- Co₂HfSi₂ (I4/mmm), (110) in-plane biaxial strain of -1%: PET-OMat-S (machine-learned potential) lowest q = 0 optical phonon frequency ν_opt (minus sign if imaginary) 130.8 cm⁻¹
- AgMgPtZr (F-43m): PET-OMAD-S (machine-learned potential) shear modulus (VRH average) 35.71 GPa, modulus of elasticity (Hill average) 97.91 GPa, C11 153.3 GPa, C12 112.7 GPa, C44 52.11 GPa, νH 0.371
- Mn2InGe (P4/mmm): HSE06 (remark: doubtful: it relaxed to a cell whose proportions differ from the given one's by over 8%) near-Fermi-level density of states (DOS, window half-width ≈ 0.2 eV) 0.355 states/eV per atom, spin polarization ratio near the Fermi energy -33.33 %, shear modulus (VRH average) 19.67 GPa, modulus of elasticity (Hill average) 53.53 GPa, C11 95.51 GPa, C12 53.32 GPa
- In3AlAs2Sb2 (Cmm2), +0.5% uniaxial strain along [010]: r2SCAN (remark: without LO-TO splitting) ω_max(Γ) 308 cm⁻¹
- Cd₃N₄W (I-42m): PET-OMAD-S (machine-learned potential) C44 47.35 GPa, νH 0.360, longitudinal acoustic velocity (polycrystalline average) 4.731 km s⁻¹, vt (polycrystal) 2.214 km s⁻¹, elastic-constant Debye temperature TD 300.7 K
- B7NAs6 (R3): GW (G₀W₀@r2SCAN) theoretical electronic band gap 2.32 eV
- K2NiF4-type barium orthostannate, +1% strain applied along the [110] axis: PBEsol theoretical electronic band gap 2.76 eV
- magnesium indium telluride (I-42m): PBEsol lowest q = 0 optical phonon frequency ν_opt (minus sign if imaginary) 46.38 cm⁻¹
- BeMg₃S₂Te₂ (R3m): PBEsol me* 0.24 m_e
- Br₂FrK₂ORb (I4mm): PBEsol bulk modulus 15 GPa
- Ag₅In (P-62m): PBEsol near-Fermi-level density of states (DOS, window half-width ≈ 0.2 eV) 0.282 states/eV per atom, shear modulus (VRH average) 30.13 GPa, modulus of elasticity (Hill average) 82.84 GPa, C11 154.1 GPa, C12 101.3 GPa, C13 75.46 GPa
- AuMg₂N (R-3m): PET-OMat-S (machine-learned potential) (remark: without LO-TO splitting) ω_max(Γ) 478 cm⁻¹
- HfMo3Se2Te6 (P3m1): rVV10 E_form -0.37 eV atom⁻¹
- Mo₃Ta (P2/m): PBEsol electrical resistivity at 300 K 4.4 μΩ·cm
- MgInAlO4 (R3m), +2% uniaxial strain along [0001], other dimensions held: r2SCAN theoretical minimum direct band gap 3.377 eV
- CuInMg₂S₄ (I-42m): PET-OMat-S (machine-learned potential) shear modulus (VRH average) 22.37 GPa, modulus of elasticity (Hill average) 59.64 GPa, C11 77.28 GPa, C12 51.41 GPa, C13 50.64 GPa, C33 76.69 GPa
- indium monotelluride (Fm-3m): MS-B86bl V/N 30.1 Å^3/atom; vs observed: volume 29.22 Å³/atom (diffraction)
- ordered SrAuAs₀.₇₅P₀.₂₅ (Imm2), (001) in-plane biaxial strain of -0.5%: HSE06 d_max from As to its first coordination shell 2.508 Å, strain perpendicular to the (001) plane 0.292 %
- CsKO₃Sn₂ (C2), keeping the CsKPb₂O₃ lattice: r2SCAN (remark: without LO-TO splitting) ω_max(Γ) 665 cm⁻¹
- Ba3SrZn2As2Sb2 (Pm): MACE-MPA-0 (machine-learned potential) shear modulus (VRH average) 9.18 GPa, modulus of elasticity (Hill average) 24.09 GPa, highest Γ-point phonon frequency of the simulation cell 237.6 cm⁻¹, ΔH_mix relative to Ba₂ZnAsSb (P21/m) and Sr₂ZnAsSb (P21/m) 6.564 meV/atom, νH 0.313, longitudinal acoustic velocity (polycrystalline average) 2.632 km s⁻¹
- Nb₂TaW₃ (Amm2): r2SCAN+SOC V/N 16.8 Å^3/atom
- Cu2ZrSe3 (C2/m): PET-OMat-S (machine-learned potential) (remark: without LO-TO splitting) ω_max(Γ) 264 cm⁻¹
- Li2SrGeS4 (I-42m): DD-r2SCANH theoretical electronic band gap 3.93 eV; vs observed: band gap 3.75 eV (tetragonal)
- Al₃As₂N (I-4m2), +1.5% strain applied along the [110] axis: AM05 V/N 17.8 Å^3/atom